First-principles data

With PBEsol, we obtain for ordered Cd<sub>0.5</sub>Mg<sub>0.25</sub>Zn<sub>0.25</sub>S<sub>0.75</sub>Te<sub>0.25</sub> [Pm, No. 6] a K<sub>0</sub> of 56 GPa. With PBEsol, we obtain for VWSi<sub>4</sub> [Cmmm, No. 65] a K<sub>0</sub> of 205 GPa. Calculations on In<sub>2</sub>GaAsSb<sub>2</sub> [P3m1, No. 156] with PET-OMat-S (machine-learned potential) yield a K<sub>0</sub> of 41 GPa. With PET-OMat-S (machine-learned potential), we obtain for La<sub>2</sub>Pt<sub>3</sub>AuSnSi<sub>3</sub> [P1, No. 1] a K<sub>0</sub> of 111 GPa. With MACE-MPA-0+D3(BJ) (machine-learned potential), we obtain for BiSbSe<sub>3</sub> [R3m, No. 160] a K<sub>0</sub> of 36 GPa. With PET-OMat-S (machine-learned potential), we obtain for TaNbP2 [Cm] a K<sub>0</sub> of 198 GPa. Calculations on ordered Sc<sub>0.25</sub>Ga<sub>0.5</sub>Al<sub>0.25</sub>N [P2/m, No. 10] with MACE-MPA-0 (machine-learned potential) yield a K<sub>0</sub> of 213 GPa. Calculations on InAs with PBE yield a K<sub>0</sub> of 48 GPa. When it is measured, the bulk modulus is 58 GPa.